Computed values

sodium chromium disulfide (NaCrS₂) (space group #164) | PBE+U | largest on-site spin moment 3.115 Bohr magnetons; vs expt.: NaCrS2 (R-3m): ordered moment = 2.48 μB (for Cr, powder neutron diffraction)
NiClI (space group #160), ultrathin sheet, 1 layer | revPBE | largest on-site spin moment 1.366 Bohr magnetons
ordered In₀.₅Ga₀.₅Se, Cd atom occupying an In lattice site in a sheet, 1 in 9 | r2SCAN+rVV10 | largest on-site spin moment 0.091 Bohr magnetons
LaBi₂FeO₆ (space group #146) | DFT-PBE | largest on-site spin moment 4.007 Bohr magnetons
FeNiO2 (space group P4/mmm) | DFT-PBE | largest on-site spin moment 3.751 Bohr magnetons | formation energy referenced to the Fm3̄m phases of FeO and NiO 2.721 meV/atom
CoC₂N₂S₂ (space group #12) | DFT-PBE | largest on-site spin moment 0.815 Bohr magnetons; vs expt.: ordered moment = 3.018 μB (for Co, 1.5 K, powder neutron diffraction)
MnP₂GeSe₆ (space group #5), ultrathin sheet, 1 layer | DFT-PBE | largest on-site spin moment 4.099 Bohr magnetons
rutile HfO2 (space group P42/mnm), N substituting for O, 6.25% N | DFT-PBEsol (remark: doubtful) | largest on-site spin moment 0.583 Bohr magnetons
rutile-type vanadium(II) fluoride, (001) surface, 8.1 Å film | DFT-PBEsol | largest on-site spin moment 2.212 Bohr magnetons
Ge₆Si₆SeN₁₅ (space group #146) | DFT-HSE06 (remark: doubtful) | largest on-site spin moment 0.000 Bohr magnetons
cobalt chloride (CoCl₂), ultrathin sheet | DFT-PBE | largest on-site spin moment 2.467 Bohr magnetons
O'3-NaNiO2 (space group C2/m), (100) surface, 7.5 Å film | vdW-DF-cx | largest on-site spin moment 0.642 Bohr magnetons
YScGaN3 (space group P3m1), C substituting for N (next to 3 Ga and 3 Sc), 1 in 12 | PBE+D2 | largest on-site spin moment 0.349 Bohr magnetons
CsErSe₄ (space group #125), (100) surface, 6.1 Å film | DFT-PBEsol (remark: not the ground state) | largest on-site spin moment 2.643 Bohr magnetons
ordered Ga₀.₅Al₁.₅BN₃ (space group #157), neutral missing B atom, 36-atom cell | DFT-PBEsol | largest on-site spin moment 0.438 Bohr magnetons
ordered VCl₁.₅Br₁.₅, ultrathin sheet | rVV10 | largest on-site spin moment 1.901 Bohr magnetons
Ba₃ZrSn₂O₉ (space group #123), N atom occupying an O lattice site (site 1 of 4), 1 in 18 | DFT-PBEsol (remark: doubtful) | largest on-site spin moment 0.513 Bohr magnetons
Rh₃AgCu₄ (space group #156) | DFT-PBEsol (remark: doubtful) | largest on-site spin moment 0.208 Bohr magnetons
AgCrTe2 (space group R3m) | DFT (LDA) (remark: doubtful: the moment doesn't fit the electron count, so bands are partly filled on this k-mesh) | largest on-site spin moment 3.517 Bohr magnetons
VCrCl6 (space group R3), sheet, 2 layers | DFT-PBE | largest on-site spin moment 2.730 Bohr magnetons
FeCoNi (space group #12) | DFT (LDA) | largest on-site spin moment 1.607 Bohr magnetons
Li2MnN2 (space group P-3m1) | DFT-PBEsol | largest on-site spin moment 2.525 Bohr magnetons
MnBi₂Te₄ (space group #166), under +3% of biaxial strain in the (0001) plane | DFT (LDA) | largest on-site spin moment 4.655 Bohr magnetons; vs expt.: unstrained MnBi2Te4 (R-3m): ordered moment = 4.04 μB (for Mn, 10 K, neutron powder diffraction)
cubic rubidium manganese fluoride | LDA+U | largest on-site spin moment 4.620 Bohr magnetons